When V_N^× (site 1 of 4) in InGa3Al2N6 in R3 (24 atoms per supercell) is calculated with vdW-DF-cx, the theoretical max. energy gap near E_F is 2.070 eV and the theoretical E_LUMO − E_HOMO is 0.000 eV.
We ran RPBE on Ce_In in YInO3 in R3c (12.5% Ce substitution) (remark: doubtful: the moment doesn't fit the electron count, so bands are partly filled on this k-mesh) and found that its theoretical max. energy gap near E_F is 2.895 eV and its theoretical E_LUMO − E_HOMO is 0.000 eV. Experimentally, undoped YInO3 (P63cm) has a band gap of 3.8 eV (powder, diffuse reflectance edge).
We ran r²SCAN+rVV10 on V_O^× (next to 1 Ti and 2 Zr) in ordered Hf0.25Zr0.5Ti0.25O2 in C222 (36 atoms per supercell) and found that its theoretical max. energy gap near E_F is 2.707 eV and its theoretical E_LUMO − E_HOMO is 0.757 eV.
When N substituting for O (site 3 of 3) in Ta2O5 in Cmmm (1 in 20) is calculated with HSE06@PBE (remark: doubtful), the theoretical max. energy gap near E_F is 2.482 eV. Measurements on undoped Ta2O5 (phase not stated) find a band gap of 3.9 eV.
When Ba2ScTaO6 in Amm2 is calculated with r²SCANh, the theoretical max. energy gap near E_F is 2.765 eV and the theoretical E_LUMO − E_HOMO is 2.765 eV. Measurements on Ba2ScTaO6 (Fm-3m) find a band gap of 4.66 eV (powder, diffuse reflectance).
When ordered In0.5Ga0.25Al0.25N in I-42m is calculated with HSE06@PBE, the theoretical max. energy gap near E_F is 1.691 eV and the theoretical E_LUMO − E_HOMO is 1.691 eV.
When C_N (site 4 of 5) in ordered Sc0.4In0.4Ga0.2N in Cm (1 of 15 replaced) is calculated with r²SCAN+D3(BJ), the theoretical max. energy gap near E_F is 1.625 eV and the theoretical E_LUMO − E_HOMO is 0.275 eV.
We ran revPBE on ordered Ge0.5Si0.5O2 in P21/c and found that its theoretical max. energy gap near E_F is 2.688 eV and its theoretical E_LUMO − E_HOMO is 2.688 eV.
We ran DFT (r2SCAN) on GeSi2O6 in C2 and found that its theoretical max. energy gap near E_F is 5.242 eV and its theoretical E_LUMO − E_HOMO is 5.242 eV.
When V_In^× (site 2 of 4) in In4GaAlP6 in P1 (36 atoms per supercell) is calculated with DFT-PBEsol, the theoretical max. energy gap near E_F is 0.428 eV and the theoretical E_LUMO − E_HOMO is 0.000 eV.
We ran DFT (r2SCAN) on Pb3ZrTi2O9 in P4mm (remark: doubtful: it relaxed to a cell whose proportions differ from the given one's by over 8%) and found that its theoretical max. energy gap near E_F is 2.042 eV and its theoretical E_LUMO − E_HOMO is 2.042 eV.
We ran HSE06@PBE on N_O in LiInO2 in R-3m (1 of 14 replaced) (remark: doubtful) and found that its theoretical max. energy gap near E_F is 1.792 eV. Measurements on undoped LiInO2 (tetragonal, I41/amd) find a band gap of 4.0 eV (powder, UV-vis diffuse reflectance).
When V_La^× in LaTaO4 in C2/c (24 atoms per supercell) is calculated with DFT-PBEsol, the theoretical max. energy gap near E_F is 3.110 eV and the theoretical E_LUMO − E_HOMO is 0.000 eV.
We ran PBE+D3 on monoclinic GaTe and found that its theoretical max. energy gap near E_F is 0.758 eV and its theoretical E_LUMO − E_HOMO is 0.758 eV. Experimentally, it has a band gap of 1.66 eV (298 K).
We ran hybrid DFT (HSE06) on GeSi3 in P3m1 and found that its theoretical max. energy gap near E_F is 0.981 eV and its theoretical E_LUMO − E_HOMO is 0.981 eV.
When a neutral Ge vacancy in TiGeO4 in I41/a (24-atom cell) is calculated with DFT (r2SCAN), the theoretical max. energy gap near E_F is 1.508 eV and the theoretical E_LUMO − E_HOMO is 0.392 eV.
When ordered Cd0.5Zn0.5S0.5Se0.5 in P3m1 is calculated with DFT-PBEsol, the theoretical max. energy gap near E_F is 0.607 eV and the theoretical E_LUMO − E_HOMO is 0.607 eV. As measured, Cd0.5Zn0.5S0.5Se0.5 (wurtzite, P63mc) has a band gap of 2.45 eV (film, 300 K, optical transmission).
When As_Se (site 1 of 3) in Zn6S2Se3Te in P3m1 (1 of 9 replaced) is calculated with B3LYP (remark: doubtful), the theoretical max. energy gap near E_F is 1.154 eV, the total magnetic moment per cell is 0.000 μ_B and the largest local magnetic moment (spin contribution) is 0.110 μ_B.
When V_Ga^× (site 2 of 3) in In2Ga3AlP6 in P3m1 (36 atoms per supercell) is calculated with HSE06+D4 (remark: doubtful: the moment doesn't fit the electron count, so bands are partly filled on this k-mesh), the theoretical max. energy gap near E_F is 1.048 eV, the theoretical E_LUMO − E_HOMO is 0.000 eV, the total magnetic moment per cell is 2 μ_B and the largest local magnetic moment (spin contribution) is 0.272 μ_B.
When CaCdSi2O6 in C2/c is calculated with B3LYP, the theoretical max. energy gap near E_F is 5.716 eV and the theoretical E_LUMO − E_HOMO is 5.716 eV.
When ordered CdSe0.75S0.25 in P-43m is calculated with HSE06@PBE, the theoretical max. energy gap near E_F is 1.497 eV and the theoretical E_LUMO − E_HOMO is 1.497 eV.
We ran DFT (r2SCAN) on As_Te in ZnTe (1 of 16 replaced) and found that its theoretical max. energy gap near E_F is 1.900 eV and its theoretical E_LUMO − E_HOMO is 0.000 eV. As measured, undoped ZnTe (F-43m) has a band gap of 2.3 eV (bulk).
When Zr3N4 in I41/amd is calculated with DFT-PBE, the theoretical max. energy gap near E_F is 0.610 eV and the theoretical E_LUMO − E_HOMO is 0.610 eV. As measured, Zr3N4 (cubic Th3P4 type, I-43d) has a band gap of 1.6 eV (direct; spectroscopy combined with theory, soft X-ray spectroscopy).
When MgSiO3 in R3c is calculated with DFT (r2SCAN), the theoretical max. energy gap near E_F is 6.444 eV and the theoretical E_LUMO − E_HOMO is 6.444 eV. Measurements on MgSiO3 (enstatite, Pbca) find a band gap of 8.8 eV (300 K, normal-incidence specular reflectance).
We ran DFT (LDA) on P_As^× (site 2 of 3) in ordered AlAs0.5P0.5 in P3m1 (48 atoms per supercell) and found that its theoretical max. energy gap near E_F is 1.127 eV and its theoretical E_LUMO − E_HOMO is 1.127 eV.
When TiSi4C5 in R3m is calculated with DFT-PBE, the theoretical max. energy gap near E_F is 0.912 eV and the theoretical E_LUMO − E_HOMO is 0.912 eV.
When Li_Ge (site 1 of 2) in ScGe2SbTe5 in P3m1 (12.5% Li substitution) is calculated with DFT (LDA), the theoretical max. energy gap near E_F is 0.586 eV and the theoretical E_LUMO − E_HOMO is 0.000 eV.
We ran HSE06@PBE on Li6CaCl8 in Fm-3m and found that its theoretical max. energy gap near E_F is 7.798 eV and its theoretical E_LUMO − E_HOMO is 7.798 eV.
When Sc_i^× in YScTa2O8 in P2 (24 atoms per supercell) is calculated with DFT (LDA), the theoretical max. energy gap near E_F is 3.184 eV and the theoretical E_LUMO − E_HOMO is 0.000 eV.
When ordered Sn0.5Si2.5N4 in Pm is calculated with B3LYP, the theoretical max. energy gap near E_F is 4.912 eV and the theoretical E_LUMO − E_HOMO is 4.912 eV.
When Lu_Ba in ordered Ba0.5Ca0.5F2 in R-3m (1 of 4 replaced) is calculated with PBE+D3(BJ), the theoretical max. energy gap near E_F is 5.252 eV and the theoretical E_LUMO − E_HOMO is 0.127 eV.
When CaZrNb2O8 in C2 is calculated with vdW-DF, the theoretical max. energy gap near E_F is 3.139 eV and the theoretical E_LUMO − E_HOMO is 3.139 eV.